First-principles data

With DFT-r2SCAN, we obtain for InGaAl3Sb5 (indium gallium aluminum antimonide) [R3m] an energy of formation of -0.2 eV per atom.
With DFT-HSE06, we obtain for Rh$_{3}$Co$_{2}$ [I4/mmm, No. 139] a net moment of 1.6 μB per atom.
With DFT-r2SCAN, we obtain for LaLuAg$_{2}$Cu$_{2}$Zn$_{6}$ [Imm2, No. 44] a volume of 17 Å³ per atom.
With r2SCAN+SOC, we obtain for V$_{2}$Cu [Fmmm, No. 69] (remark: without LO-TO splitting) a top optical phonon of 310 cm⁻¹.
Calculations on MgY$_{2}$ScAs [P4/mmm, No. 123] with DFT-PBEsol (remark: without LO-TO splitting) yield a top optical phonon of 379 cm⁻¹.
Calculations on orthorhombic SiSe2 [Ibam] (at 2 GPa) with r2SCAN+D3(BJ) (remark: without LO-TO splitting) yield a top optical phonon of 513 cm⁻¹. Experimentally, SiSe2 (bulk chain structure of edge-sharing tetrahedra, Ibam) at ambient pressure has a highest zone-centre phonon of 515 cm⁻¹ (Raman).
With DFT-r2SCAN, we obtain for MgZnI$_{2}$ [P6$_{3}$/mmc, No. 194] a mean electron mass of 0.47 electron masses.
Calculations on NiPdSi4 [P4/mmm] with r2SCAN+rVV10 yield a calculated band gap of 0.0 eV.
With DFT (LDA), we obtain for Sr$_{3}$BaS$_{4}$ [Cmmm, No. 65] an energy of formation of -2.4 eV per atom.
Calculations on TlGeP [P3m1, No. 156] with DFT (LDA) yield a volume of 25 Å³ per atom.
Calculations on A15 Mo3Pt [Pm-3n] with DFT-PBEsol yield an energy of formation of -0.1 eV per atom.
Calculations on Al$_{5}$AsSb$_{4}$ [R3m, No. 160] (+3% strain applied along the [1$\bar{1}$00] axis) with PET-OMat-S (machine-learned potential) yield a lowest optical phonon at the zone centre (negative if imaginary) of 37.81 cm⁻¹.